Simulation summary

When ordered In0.75Ga0.25H3 [#166] is calculated with PBEsol+D3, the formation energy is 0.27 eV/atom.

When HfSn3O8 [P2/m] (+2.4% biaxial strain in the (001) plane, other dimensions held) is calculated with DFT-PBEsol, the hole mass (harmonic mean over directions) is 1.623 m_e, the energy relative to the unstrained cell is 19.01 meV/atom and the mean in-plane stress, positive in tension is 10.25 GPa.

We ran PET-OMat-S (machine-learned potential) on Heusler FeCo2In [Fm-3m] (-1% uniaxial strain along [111]) and found that its energy relative to the unstrained cell is 0.981 meV/atom and its uniaxial stress, positive in tension is -2.402 GPa.

We ran PET-OMat-S (machine-learned potential) on Nb2Cr2C3Si [#156] and found that its lowest optical phonon at the zone centre (negative if imaginary) is 63.92 cm⁻¹.

We ran WC on FeSnN2 [P3m1] (remark: doubtful: it includes the strain energy of another functional's geometry) and found that its formation energy is 0.28 eV/atom.

We ran PET-OMat-S+D3(BJ) (machine-learned potential) on In3GaSe3S [P3m1] (at 2 GPa) and found that its volume is 25.7 Å³/atom.

When MgSnN2 [R3m] (+2% uniaxial strain along [0001]) is calculated with SevenNet-0+D3(BJ) (machine-learned potential) (remark: without LO-TO splitting), the highest zone-center phonon frequency is 633 cm-1.

We ran DFT-PBE on Sn2Ag3Li3 [#25] ((001)-plane biaxial strain: -3%) and found that its longest distance from Li to its first shell of neighbours is 3.061 Å and its strain normal to the (001) plane is 2.866 %.

We ran PET-OMat-S (machine-learned potential) on ordered Ta0.5Nb0.5N [#25] ((010)-plane biaxial strain: +2%) and found that its energy relative to the unstrained cell is 19.94 meV/atom and its mean in-plane stress, positive in tension is 13.83 GPa.

As measured, Te (P3221) has a volume of 33.94 Å³/atom (diffraction). We ran optB86b-vdW on trigonal Te [P3221] and found that its volume is 33.3 Å³/atom.

When Li4TaCo3O8 [R-3m] is calculated with RPBE (remark: doubtful: the gap is so narrow that the bands may be crossed or inverted), the calculated band gap is 0.07 eV.

When Ag5InSnSb [Pmm2] (-1.5% biaxial strain in the (001) plane) is calculated with DFT (LDA), the density of states within about 0.2 eV of the Fermi level is 0.310 states/eV per atom, the energy relative to the unstrained cell is 1.990 meV/atom and the mean in-plane stress, positive in tension is -0.763 GPa.

We ran MACE-MPA-0 (machine-learned potential) on GaAl2ScO6 [#146] and found that its lowest optical phonon at the zone centre (negative if imaginary) is 182.8 cm⁻¹.

We ran MACE-MPA-0 (machine-learned potential) on GaInO3 [#148] and found that its shear modulus (Hill average) is 71.67 GPa, its Young's modulus (Hill average) is 188.7 GPa, its elastic constant C11 is 289.6 GPa, its elastic constant C12 is 139.1 GPa, its elastic constant C13 is 105.0 GPa and its elastic constant C33 is 269.1 GPa.

When Ti3SrBa2O9 [#8] ((001)-plane biaxial strain: +1.5%) is calculated with rigid-ion Morse (force field) (remark: doubtful), the energy relative to the unstrained cell is 3.728 meV/atom and the mean in-plane stress, positive in tension is 3.103 GPa.

We ran DFT-r2SCAN on NiTi3Si4 [#6] (at a pressure of 7.5 GPa) and found that its calculated band gap is 0.00 eV.

We ran SevenNet-0 (machine-learned potential) on BaY2FeO5 [Immm] and found that its shear modulus (Hill average) is 49.58 GPa, its Young's modulus (Hill average) is 129.2 GPa, its Poisson's ratio (Hill average) is 0.303, its longitudinal speed of sound in a polycrystal is 5.520 km/s, its transverse speed of sound in a polycrystal is 2.937 km/s and its elastic Debye temperature is 400.9 K.

We ran PET-OMat-S (machine-learned potential) on NbVC2 [#227] and found that its shear modulus (Hill average) is 171.7 GPa, its Young's modulus (Hill average) is 427.1 GPa, its highest zone-centre vibration of the computed cell is 662.1 cm⁻¹, its energy relative to the R-3m order is 0.594 meV/atom, its Poisson's ratio (Hill average) is 0.244 and its longitudinal speed of sound in a polycrystal is 8.634 km/s.

We ran DFT-PBE on MnFe2Ni3 [Pmma] (+1.5% uniaxial strain along [001], other dimensions held) and found that its mean distance to the nearest neighbour is 2.519 Å, its shortest distance from Mn to its first shell of neighbours is 2.523 Å and its longest distance from Mn to its first shell of neighbours is 2.553 Å.

We ran DFT-r2SCAN on AlSc2N3 [#71] ((001)-plane biaxial strain: -3%) and found that its volume is 10.0 Å³/atom.

When Cd2Hg2O3Te [#123] is calculated with DFT-PBEsol, the formation energy is -0.32 eV/atom.

We ran DFT-PBEsol on ordered In0.25Ga0.25Al0.5P [#160] ((10-10)-plane biaxial strain: +1.5%) and found that its volume is 22.0 Å³/atom.

When Ti4NiMgO8 [#216] is calculated with DFT-PBE, the density of states within about 0.4 eV of the Fermi level is 0.557 states/eV per atom.

We ran TPSS on Al3Ga2N4As [#44] and found that its calculated band gap is 0.00 eV.